DFT results

Formula & Symmetry & Case & Method & Remark & Result & lab value \\
\hline
Sc2Ga3Al3N8 & Pm & neutral N vacancy (next to 1 Al and 3 Sc), 32-atom cell, from the pure elements & HSE06 & doubtful: it includes the strain energy of another functional's geometry & defect formation energy 4.6 eV & - \\
SmOF & Pnma & (001) surface, 6.8 Å film & r²SCAN & doubtful: the cell isn't fully relaxed & electron affinity χ 4.4 eV & - \\
filled skutterudite Co$_4$SnSb$_{12}$ & - & v$_{\mathrm{Co}}$ (q = 0) center, 34 atoms per supercell & r²SCAN & - & average nearest-neighbor outward relaxation at the defect site 0.047 Å; max. displacement of host atoms 0.808 Å & - \\
tetragonal zircon BiVO$_4$ & - & As$_{\mathrm{Bi}}$ center, substituted fraction x = 1/6 & r²SCAN & - & calculated largest energy gap near the Fermi level 2.728 eV; calculated occupied-unoccupied gap 2.728 eV & - \\
CrTa$_2$NbC$_4$ & #160 & Sn$_{\mathrm{Nb}}$ center, substituted fraction x = 1/4 & HSE06 & - & substitution energy E$_{sub}$ 5.9 eV & - \\
Ga$_3$Al$_2$BAs$_6$ & #1 & Si$_{\mathrm{Al}}$ center (site 1 of 2), substituted fraction x = 1/4 & LDA & - & calculated largest energy gap near the Fermi level 0.312 eV; calculated occupied-unoccupied gap 0.000 eV & - \\
CdHg$_2$SeTe$_2$(010) surface & #36 & t$_{film}$ = 7.8 Å & r2SCAN+D4 & - & electron affinity χ 4.2 eV & - \\
SrCu2Al3 & P6/mmm & - & HSEsol & doubtful & density of states within about 0.4 eV of the Fermi energy 0.239 states/eV per atom & - \\
Ba6SSe5 & C2/m & Cl substituting for Se (site 2 of 3), 1 in 20 & r²SCAN & - & length of lattice vector a 8.077 Å; lattice constant b 14.00 Å; c 8.085 Å; average nearest-neighbor distance at the 6-coordinate dopant site 3.386 Å; volume change per atom -0.523 % & - \\
Ca2Zn3Ge & Pmc21 & - & PET-OMAD-S (machine-learned potential) & - & volume per atom 20 Å³ per atom & - \\
La$_6$As$_2$SbBi$_3$ & #2 & P$_{\mathrm{Bi}}$ center (site 2 of 2), substituted fraction x = 1/9 & LDA & - & density of states within about 0.4 eV of the Fermi energy 0.202 states/eV per atom & - \\
ZrIrSi(100) surface & #62 & t$_{film}$ = 13.0 Å & HISS+SOC & - & calculated bandgap energy 0.0 eV & bulk ZrIrSi (Pnma): band gap = 0 eV (a metal, no gap) \\
NbFeCoGa & #216 & - & GAM & - & density of states within about 0.4 eV of the Fermi energy 0.706 states/eV per atom; spin polarization ratio near the Fermi energy 36.81 %; largest on-site spin moment 0.680 Bohr magnetons & - \\
V$_3$PO$_7$(11$\bar{2}$0) surface & #160 & t$_{film}$ = 12.0 Å & HSE06 & - & surface energy γ 1.5 J m⁻² & - \\
ordered Ta$_{0.25}$Nb$_{0.75}$W$_2$ & #8 & - & PET-OMAD-S (machine-learned potential) & - & volume per atom 16 Å³ per atom & - \\
Ta$_3$In & #123 & - & optB88-vdW & - & volume per atom 19 Å³ per atom & - \\